First-principles data

Q: What does LDA give for CuS (space group P6_3mc, hexagonal)?
A: The mass density is 4.843 g cm⁻³, the mean nearest-neighbor separation is 2.198 Å, the a is 3.550 Å, the length of lattice vector c is 18.02 Å and the average distance from the Cu site to its 4 nearest neighbors is 2.201 Å.
Measurements on CuS (hexagonal, P63/mmc) find a density of 4.68 g/cm³ (293 K).

Task: estimate the r²SCAN result for high-pressure hexagonal Li2CO3.
Answer: formation energy per atom -2.0 eV atom⁻¹
When Li2CO3 (C2/c) is measured, the formation enthalpy is -1200 kJ/mol, or -2.1 eV/atom (thermochemical compilation).

Task: estimate the GW (G₀W₀@PBE) result for WSSe (space group P-6m2).
Answer: computed energy band gap 1.2 eV
Experimentally, WSSe (P3m1) has an optical gap of 1.9 eV (film, 1 layer, 0 K, photoluminescence).

Q: What does LDA give for RbI (space group Pm-3m, cubic) (using the KI cell parameters)?
A: The static dielectric constant ε_0 is 6.
When unstrained RbI (NaCl type, Fm-3m) is measured, the static permittivity is 5.

Q: What does HSE06@PBE give for CaHCl (space group P4/nmm, tetragonal) (using the SrHCl cell parameters)?
A: The computed energy band gap is 5.1 eV.

Q: What does PBE give for SnZn4Se4Te (space group R3m, rhombohedral)?
A: The mass density is 4.460 g cm⁻³, the mean nearest-neighbor separation is 2.502 Å, the a is 4.091 Å, the length of lattice vector c is 63.47 Å and the average distance from the Zn site to its 6 nearest neighbors is 3.243 Å.

Task: estimate the PBE result for SrCaC2O6 (space group Pmc21) (+2.25% biaxial strain in the (001) plane, other dimensions held) (remark: doubtful).
Answer: directionally averaged hole effective mass (harmonic mean) 4.254 m_e

Q: What does PBE+D3(BJ) give for 2H-WSe2 (space group P63/mmc) (-1.6% biaxial strain in the (0001) plane)?
A: The strain energy per atom is 7.810 meV per atom and the mean in-plane stress σ_∥ (positive = tensile) is -3.975 GPa.

Q: What does r²SCAN give for Mo2W2S7Se (space group Pm, monoclinic) (remark: doubtful: it includes the strain energy of another functional's geometry)?
A: The formation energy per atom is -0.9 eV atom⁻¹.

Q: What does HSE06 give for TiBaO2S (space group P4/mmm, tetragonal)?
A: The computed energy band gap is 1.4 eV.

Task: estimate the PET-OMAD-S (machine-learned potential) result for In (space group Fm-3m, cubic).
Answer: atomic volume 26 Å³/atom
Measurements on In (I4/mmm) find a volume of 26.14 Å³/atom (diffraction).

Task: estimate the PBE result for WTiTe8 (space group P422, tetragonal).
Answer: atomic volume 30 Å³/atom